Calculated properties

DFT-r2SCAN gives Sc₄In₃N₇ (space group R3) a lattice parameter a of 8.547 angstrom and a c of 7.918 angstrom. DFT-r2SCAN predicts that an aluminum substitutional on tin (Al_Sn) in Ag₂SnSiTe₄ (space group Fmm2) (1 in 4) has a lattice parameter a of 8.493 angstrom, a b lattice parameter of 9.954 angstrom, a c of 11.96 angstrom, an average distance from the dopant site to its 4 nearest neighbors of 2.713 angstrom and a volumetric strain based on volume per atom of -1.278 %. DFT-r2SCAN predicts that Au₃Ag (space group I4/mmm) has a lattice parameter a of 4.108 angstrom and a c of 8.283 angstrom. DFT-r2SCAN gives Sb substituting for Se in SrSeO3 (space group Pnma) (25% Sb) a lattice parameter a of 12.86 angstrom, a b lattice parameter of 5.703 angstrom, a c of 4.259 angstrom, an average distance from the dopant site to its 3 nearest neighbors of 1.967 angstrom and a volumetric strain based on volume per atom of 1.961 %. DFT-PBEsol gives Fe3Sn (space group P63/mmc) a lattice parameter a of 5.352 angstrom and a c of 4.254 angstrom. As measured, Fe3Sn (P63/mmc) has a = 5.462, c = 4.354 Å (powder X-ray diffraction). DFT-r2SCAN predicts that Hf4CN2 (space group I-4m2) has a lattice parameter a of 4.537 angstrom and a c of 9.157 angstrom. DFT-r2SCAN predicts that Ni₉InSb₂ (space group P4/mmm) has a lattice parameter a of 3.691 angstrom and a c of 11.06 angstrom. DFT-r2SCAN predicts that a bismuth substitutional on tellurium (Bi_Te) (next to 2 Cd and 2 Zn) in CdZn₃Te₄ (space group P4̄m2) (1 in 16) has a lattice parameter a of 4.366 angstrom, a c of 12.69 angstrom, an average distance from the dopant site to its 4 nearest neighbors of 2.760 angstrom and a volumetric strain based on volume per atom of 0.268 %. DFT-r2SCAN gives a chlorine substitutional on sulfur (Cl_S) in La₂SeS (space group P4/mmm) (1 in 8) a lattice parameter a of 4.247 angstrom, a c of 6.007 angstrom, an average distance from the dopant site to its 6 nearest neighbors of 3.121 angstrom and a volumetric strain based on volume per atom of 0.165 %. rev-vdW-DF2 gives Ga₃AlSe₂S₂ (space group Cm) a lattice parameter a of 6.387 angstrom, a b lattice parameter of 3.689 angstrom, a c of 15.84 angstrom, a mass density of 4.078 g/cc, an average nearest-neighbor distance of 2.411 angstrom and a mean Al–neighbor distance (4 nearest neighbors) of 2.386 angstrom. DFT-r2SCAN predicts that Ge₁₁Si₅ (space group Cm) has a lattice parameter a of 6.848 angstrom, a b lattice parameter of 3.957 angstrom and a c of 25.89 angstrom. DFT-r2SCAN predicts that Co substituting for Al (site 2 of 2) in D022 NbAl3 (space group I4/mmm) (1 in 27) has a lattice parameter a of 3.823 angstrom, a c of 8.597 angstrom, an average distance from the dopant site to its 12 nearest neighbors of 2.764 angstrom and a volumetric strain based on volume per atom of -0.377 %.